Computed values

[PBEsol] LaAgO3 [R-3c], started as R-3c (remark: doubtful): DOS near E_F (about ±0.2 eV) = 0.197 states/eV per atom
[BLYP] Cu2O [Pn-3m], -1.5% biaxial strain in the (001) plane: atomic volume = 13.8 Å3/atom; vs lab value: unstrained Cu2O (Pn-3m): volume = 12.96 Å³/atom (diffraction)
[PBE] Fe4AsP [P21/m], spins ferromagnetic: formation energy from the elements = -0.24 eV/atom
[PBEsol] lutetium mercury sulfide (Lu₂HgS₄) [No. 227]: bulk modulus B = 73 GPa
[PBE] W₂Nb intermetallic [No. 69]: mass density = 15.29 g/cc, average nearest-neighbor distance = 2.750 Å, a = 3.209 Å, cell parameter along the b axis = 4.551 Å, c-axis lattice parameter = 13.70 Å, Nb-site bond length averaged over the 8 nearest neighbours = 2.802 Å
[PBEsol] palladium [No. 225]: elastic stiffness coefficient c44 = 83.88 GPa; vs lab value: C44 = 71.7 GPa (at room temperature, on a single crystal)
[PBE] WMoN2 [P63/mmc], -1.5% biaxial strain in the (0001) plane: atomic volume = 9.9 Å3/atom
[PBE] barium niobium tin oxide (Ba₂NbSnO₆) [No. 25]: DOS near E_F (about ±0.2 eV) = 0.111 states/eV per atom
[PBEsol] scandium indium nitride (ScInN₂) [No. 65] (remark: doubtful: it includes the strain energy of another functional's geometry): formation energy from the elements = -0.91 eV/atom
[LDA] YNbO4 [Cmmm]: electron band mass = 0.87 m₀
[PW91] BiScAl2O6 [P21/c], on the lattice of LuScAl2O6: calculated minimum direct band gap = 2.015 eV
[PBEsol] tantalum titanium carbide (Ta₂TiC₃) [No. 139]: DOS near E_F (about ±0.2 eV) = 0.314 states/eV per atom, ħω_p (directional average) = 6.725 eV, basal-plane Drude plasma energy ħω_p = 6.759 eV, c-axis unscreened plasma energy = 6.657 eV, directionally averaged resistivity–mean free path product = 8.597 10⁻¹⁶ Ω m², ρ_0λ within the basal plane = 8.686 10⁻¹⁶ Ω m²
[r²SCAN] gallium aluminum oxide (GaAlO₃) [No. 155]: elastic stiffness coefficient c33 = 433.6 GPa, elastic stiffness coefficient c44 = 113.0 GPa, polycrystalline Poisson's ratio ν (Hill average) = 0.277, longitudinal sound speed in the polycrystalline material = 8.886 km s⁻¹, transverse sound velocity v_t of the polycrystalline aggregate = 4.938 km s⁻¹, θ_D from the mean sound velocity = 785.1 K
[RPBE] potassium yttrium titanium oxide (KYTi₂O₆) [No. 38]: hole conductivity effective mass (directional harmonic mean) = 1.429 m₀
[SevenNet-0+D3(BJ) (machine-learned potential)] half-Heusler titanium nickel stannide [No. 216], (001) plane strained biaxially by +1.5%: strain energy = 4.292 meV per atom, average in-plane normal stress (+ tensile, − compressive) = 2.717 GPa
[PBEsol] aluminum gallium nitride (AlGaN₂) [No. 160]: calculated minimum direct band gap = 2.643 eV
[r²SCAN] silver palladium oxide (Ag₂PdO₂) [No. 71], at 8 GPa (remark: without LO-TO splitting): highest optical phonon frequency at Γ = 495 cm^-1
[vdW-DF-cx] MgIn₃ intermetallic [No. 221]: atomic volume = 24.6 Å3/atom
[PET-OMAD-S (machine-learned potential)] Al₇As₄Sb₃ [No. 160], (0001) plane strained biaxially by +1%: atomic volume = 25.8 Å3/atom
[PBE] potassium lithium selenide (K₅LiSe₃) [No. 189]: a = 8.786 Å, c-axis lattice parameter = 4.861 Å, mass density = 2.245 g/cc, average nearest-neighbor distance = 2.948 Å, shortest Se nearest-neighbour distance = 2.501 Å, d_max from Se to its first coordination shell = 2.501 Å
[PBE+D3(BJ)] diphosphorus triselenide [No. 166]: formation energy from the elements = 0.03 eV/atom
[PBEsol] sodium indium germanide (Na₅InGe₂) [No. 11], -0.8% [100] uniaxial strain: d_max from In to its first coordination shell = 2.541 Å, average transverse strain = 0.185 %
[PBEsol] strontium titanium trioxide [No. 38], -1.5% [001] uniaxial strain (remark: doubtful): atomic volume = 11.8 Å3/atom; vs lab value: unstrained SrTiO3 (Pm-3m): volume = 11.91 Å³/atom (diffraction)
[LDA] cobaltous carbonate [No. 167], ferromagnetic: highest spin magnetic moment among all atomic sites = 2.462 μB